We ran LC-ωPBE on rock-salt AlN (+0.5% (001) biaxial strain) and found that its calculated Eg^dir is 12.99 eV. Experimentally, AlN (F-43m) has a smallest direct gap of 5.93 eV (film, spectroscopic ellipsometry).
When MgCdSe2 (Pmc21) is calculated with DFT (LDA), the calculated Eg^dir is 1.344 eV.
We ran r2SCANh on rhombohedral CsRb₂Na₃P₂ (R-3m) (fixed CsRb₂Na₃As₂ cell) and found that its calculated Eg^dir is 1.026 eV.
When CsK2Sb (Fm-3m) (-3% biaxial strain in the (001) plane, other dimensions held) is calculated with DFT-PBEsol, the calculated Eg^dir is 1.296 eV. Experimentally, unstrained CsK2Sb (Fm-3m) has a band gap of 1.0 eV.
When monoclinic CdSbO₂F (P2₁/m) is calculated with hybrid DFT (HSE06), the calculated Eg^dir is 3.278 eV.
We ran DD-r2SCANH on orthorhombic RbLiBr₂ (Immm) and found that its calculated Eg^dir is 7.308 eV.
When Al3PAs2 (Imm2) is calculated with DFT-PBEsol, the calculated Eg^dir is 1.460 eV.
When tetragonal Sr₅Sb₂OTe (P4/mmm) is calculated with hybrid DFT (HSE06), the calculated Eg^dir is 1.510 eV, the directional harmonic mean hole mass ⟨1/mh*⟩⁻¹ is 0.259 m_e, the G_VRH is 25.82 GPa, the modulus of elasticity (Hill average) is 63.82 GPa, the C11 is 82.91 GPa and the C12 is 21.06 GPa.
We ran DFT (r2SCAN) on monoclinic SrIn₂I₄ (C2/m) (-2.4% (010) biaxial strain) and found that its calculated Eg^dir is 2.628 eV.
We ran DFT-PBEsol on rhombohedral Au₃TaS₃Te (R3m) and found that its calculated Eg^dir is 1.168 eV.
When monoclinic ScTaO₄ (C2/c) (-2.4% (001) biaxial strain) is calculated with hybrid DFT (HSE06), the calculated Eg^dir is 5.554 eV, the E_strained − E_unstrained is 9.942 meV atom⁻¹ and the average in-plane stress (tensile positive) is -6.462 GPa.
We ran HSE06+D3 on triclinic AgInP₂Se₅S (P1) and found that its calculated Eg^dir is 2.010 eV.